PBE+D3(BJ) run on indium gallium sulfide (InGaS₂), 2D sheet, two layers, parallel, S over a hollow finished: lattice constant a = 3.723 Å, nearest-neighbor distance averaged over all atoms = 2.443 Å, out-of-plane distance between the outermost atoms = 12.84 Å, interlayer separation d (center to center) = 7.894 Å
r2SCAN meta-GGA run on wurtzite gallium antimonide in P6₃mc finished: lattice constant a = 4.321 Å, unit cell dimension c = 7.129 Å, calculated density = 5.516 g/cm3, nearest-neighbor distance averaged over all atoms = 2.652 Å, average nearest-neighbor distance around Ga (CN = 4) = 2.655 Å; vs observed: GaSb (zincblende, F-43m): density = 5.62 g/cm³
DFT (PBE) run on In₂GaP₂As in Imm2 finished: lattice constant a = 4.164 Å, b = 12.44 Å, unit cell dimension c = 5.895 Å, calculated density = 4.743 g/cm3, nearest-neighbor distance averaged over all atoms = 2.471 Å, average nearest-neighbor distance around In (CN = 4) = 2.599 Å
PBE+D3(BJ) run on TiSe₂ (titanium diselenide), 2D sheet, two layers, parallel, Se over Se finished: lattice constant a = 3.477 Å, nearest-neighbor distance averaged over all atoms = 2.544 Å, out-of-plane distance between the outermost atoms = 9.689 Å, interlayer separation d (center to center) = 6.552 Å
PBE+D3(BJ) run on TlGaSeTe, 2D sheet, two layers, parallel, Te over a hollow finished: lattice constant a = 4.071 Å, nearest-neighbor distance averaged over all atoms = 2.657 Å, out-of-plane distance between the outermost atoms = 13.54 Å, interlayer separation d (center to center) = 8.243 Å
DFT (PBE) run on Sn₃S₂Se in P-3m1 finished: lattice constant a = 4.186 Å, unit cell dimension c = 10.25 Å, calculated density = 5.330 g/cm3, nearest-neighbor distance averaged over all atoms = 2.947 Å, average nearest-neighbor distance around Sn (CN = 6) = 2.960 Å
DFT (PBEsol) run on cadmium zinc oxide (CdZnO₂) in P-4m2 finished: lattice constant a = 3.354 Å, unit cell dimension c = 4.892 Å, calculated density = 6.330 g/cm3, nearest-neighbor distance averaged over all atoms = 2.030 Å, average nearest-neighbor distance around Zn (CN = 4) = 1.981 Å
PBE+D3(BJ) run on Ce₂TeI₂, 2D sheet finished: lattice constant a = 4.353 Å, nearest-neighbor distance averaged over all atoms = 3.148 Å, out-of-plane distance between the outermost atoms = 7.665 Å
PBE+D3(BJ) run on MoSeTe, sheet, two layers, parallel, Te over Mo finished: lattice constant a = 3.393 Å, nearest-neighbor distance averaged over all atoms = 2.599 Å, out-of-plane distance between the outermost atoms = 10.13 Å, interlayer separation d (center to center) = 6.638 Å
PBE+D3(BJ) run on Ga2SeS, sheet finished: lattice constant a = 3.679 Å, nearest-neighbor distance averaged over all atoms = 2.410 Å, out-of-plane distance between the outermost atoms = 4.727 Å
PBE+D3(BJ) run on InS (indium monosulfide), 2D sheet, two layers, parallel, S over In finished: lattice constant a = 3.874 Å, nearest-neighbor distance averaged over all atoms = 2.534 Å, out-of-plane distance between the outermost atoms = 13.24 Å, interlayer separation d (center to center) = 8.063 Å
DFT (PBEsol) run on α-hafnium finished: lattice constant a = 3.156 Å, unit cell dimension c = 4.993 Å, calculated density = 13.76 g/cm3, nearest-neighbor distance averaged over all atoms = 3.091 Å, average nearest-neighbor distance around Hf (CN = 12) = 3.124 Å; vs observed: a = 3.2, c = 5.06 Å (hcp, 293 K), density = 13.31 g/cm³ (hcp)
PBE+D3(BJ) run on PtTe₂ (platinum ditelluride), 2D sheet, two layers, turned 180°, Te over Pt finished: lattice constant a = 3.985 Å, nearest-neighbor distance averaged over all atoms = 2.692 Å, out-of-plane distance between the outermost atoms = 8.273 Å, interlayer separation d (center to center) = 5.465 Å
PBE+D3(BJ) run on MoSe₂ (molybdenum diselenide), 2D sheet, two layers, parallel, Se over Mo finished: lattice constant a = 3.283 Å, nearest-neighbor distance averaged over all atoms = 2.529 Å, out-of-plane distance between the outermost atoms = 9.712 Å, interlayer separation d (center to center) = 6.361 Å
PBE+D3(BJ) run on SnSeTe, sheet, two layers, parallel, Te over Se finished: lattice constant a = 3.930 Å, nearest-neighbor distance averaged over all atoms = 2.819 Å, out-of-plane distance between the outermost atoms = 10.54 Å, interlayer separation d (center to center) = 7.112 Å
PBE+D3(BJ) run on Cd₂AsBr, 2D sheet, two layers, turned 180°, Cd over Br finished: lattice constant a = 4.465 Å, nearest-neighbor distance averaged over all atoms = 2.643 Å, out-of-plane distance between the outermost atoms = 10.98 Å, interlayer separation d (center to center) = 7.123 Å
DFT (PBEsol) run on zinc-blende AlP in F-43m finished: lattice constant a = 5.471 Å, calculated density = 2.350 g/cm3, nearest-neighbor distance averaged over all atoms = 2.369 Å, average nearest-neighbor distance around Al (CN = 4) = 2.369 Å; vs observed: a = 5.46 Å (cubic), density = 2.4 g/cm³ (cubic, 300 K)
r2SCAN+D3(BJ) run on Bi₂Se₂Te, 2D sheet, two layers, parallel, Se over Se finished: lattice constant a = 4.214 Å, nearest-neighbor distance averaged over all atoms = 2.938 Å, out-of-plane distance between the outermost atoms = 18.26 Å, interlayer separation d (center to center) = 10.97 Å
rev-vdW-DF2 run on GeBiSbTe4, sheet, two layers, turned 180°, Te over Ge finished: lattice constant a = 4.280 Å, nearest-neighbor distance averaged over all atoms = 3.004 Å, out-of-plane distance between the outermost atoms = 25.41 Å, interlayer separation d (center to center) = 14.20 Å
PBE+D3(BJ) run on indium gallium selenide (InGaSe₂), 2D sheet, two layers, turned 180°, Se over Se finished: lattice constant a = 3.888 Å, nearest-neighbor distance averaged over all atoms = 2.572 Å, out-of-plane distance between the outermost atoms = 13.99 Å, interlayer separation d (center to center) = 8.857 Å
DFT (PBE) run on CdHgSSe in R3m finished: lattice constant a = 4.313 Å, unit cell dimension c = 21.08 Å, calculated density = 6.221 g/cm3, nearest-neighbor distance averaged over all atoms = 2.601 Å, average nearest-neighbor distance around Hg (CN = 4) = 2.644 Å
PBE+D3(BJ) run on cadmium scandium selenide (CdSc₂Se₄), 2D sheet, two layers, parallel, Se over Se finished: lattice constant a = 4.145 Å, nearest-neighbor distance averaged over all atoms = 2.554 Å, out-of-plane distance between the outermost atoms = 23.61 Å, interlayer separation d (center to center) = 13.69 Å
PBE+D3(BJ) run on indium gallium oxide (InGaO₂), 2D sheet, two layers, turned 180°, O over In (remark: doubtful) finished: lattice constant a = 3.306 Å, out-of-plane distance between the outermost atoms = 10.20 Å, interlayer separation d (center to center) = 6.056 Å
DFT (PBEsol) run on vacancy-ordered double perovskite cesium hexachlorotungstate(IV) finished: lattice constant a = 10.14 Å, calculated density = 4.218 g/cm3, nearest-neighbor distance averaged over all atoms = 2.636 Å, avg. NN distance (Cl) = 2.364 Å; vs observed: a = 10.326 Å (synchrotron powder X-ray diffraction)
PBE+D3(BJ) run on CdCl2, sheet, two layers, parallel, Cl over Cd finished: lattice constant a = 3.847 Å, nearest-neighbor distance averaged over all atoms = 2.656 Å, out-of-plane distance between the outermost atoms = 8.834 Å, interlayer separation d (center to center) = 5.915 Å